Co1 Ge1 V1 (F-43m); HSE06 hybrid DFT; calculated minimum direct energy gap 2.213 eV; harmonic mean of the directional hole effective masses 1.248 m0; VRH shear modulus G 101.9 GPa; Hill-averaged Young's modulus 262.4 GPa; single-crystal elastic constant C11 340.4 GPa; single-crystal elastic constant C12 139.5 GPa
Ag1 Ba1 Ge1 Pd1 Sn1 (Imm2); GGA-PBEsol; lowest optical phonon frequency at Γ (imaginary shown as negative) -27.25 cm^-1
Mo1 N1 Ti1 (P4/mmm); GGA-PBEsol; bulk modulus K 276 GPa
SO2 (Aea2), at 3 GPa; HSE06+D3 (remark: without LO-TO splitting); highest phonon wavenumber at q = 0 (without LO–TO splitting) 1343 cm^-1; vs expt.: SO2 (Aea2) at ambient pressure: highest zone-centre phonon 1322 cm⁻¹ (infrared absorption)
Ag1 Al2 Au1 O4 (P-6m2), P = 10 GPa; r2SCAN meta-GGA; relative volume change -4.783 %
dimagnesium titanate (Mg2TiO4) (Imma); HSE06 hybrid DFT; lowest optical phonon frequency at Γ (imaginary shown as negative) 173.1 cm^-1
Ge1 Ir1 Mo1 Si1 (Cmmm); SevenNet-l3i5 (machine-learned potential) (remark: without LO-TO splitting); highest phonon wavenumber at q = 0 (without LO–TO splitting) 383 cm^-1
Ba2BiNbO6 (R-3); GGA-PBEsol; mean atomic volume 15.5 Å^3/atom
ordered BaSe0.75Te0.25 (I4/mmm), [110] axis strained uniaxially by +1%; GGA-PBEsol; mean atomic volume 37.0 Å^3/atom
Ba3Cd2Sb4 (C2/m); PET-OMat-S (machine-learned potential); frequency of the highest optical mode at Γ in the computed cell 163.4 cm^-1
IrPtRu2Ni4Si4 (I4mm); GGA-PBEsol; net magnetization 0.03 μ_B/atom
SnGe4C (P3m1); PET-MAD-S 1.6 (machine-learned potential); formation energy per atom 0.54 eV atom⁻¹
Cu1 Ga3 P2 Te2 (P-4m2), constrained to the CuIn3P2Te2 lattice; HISS; calculated minimum direct energy gap 0.869 eV
Y2Ti2SiGe (Imma); r2SCAN meta-GGA; density of states N(E) averaged over approximately EF ± 0.4 eV 0.937 states/eV per atom; frequency of the highest optical mode at Γ in the computed cell 299.0 cm^-1; ΔE_mix vs. P4/nmm YTiGe and P4/nmm YTiSi 0.064 meV per atom
Mo3 Nb4 Ru1 (P4/mmm); GGA-PBEsol; bulk modulus K 238 GPa
Au3 Li1 Y4 (P4/mmm); GGA-PBEsol; formation energy per atom -0.64 eV atom⁻¹